Calculated properties

Experimentally, Co (Fm-3m) has a C12 of 160 GPa (298 K), a C44 of 92 GPa (298 K) and a Poisson's ratio of 0.337 (β (fcc), 298 K). Experimentally, Co (P63/mmc) has a transverse speed of sound of 3000 m/s, or 3 km/s. Experimentally, Co (cubic close-packed (fcc), nanocrystalline, Fm-3m) has an ordered moment of 1.8 μB (film, 21.6 nm, for Co, 300 K, SQUID magnetometry). Experimentally, Co (hcp, P63/mmc) has a longitudinal speed of sound of 5798 m/s (polycrystal). At the RPBE level, face-centered cubic Co shows an elastic tensor component C12 of 156.4 GPa, an elastic tensor component C44 of 134.7 GPa, a maximum local spin moment of 1.711 μB, a ν (Hill average) of 0.301, a polycrystalline longitudinal sound velocity of 5.845 km s⁻¹ and a vt (polycrystal) of 3.119 km s⁻¹.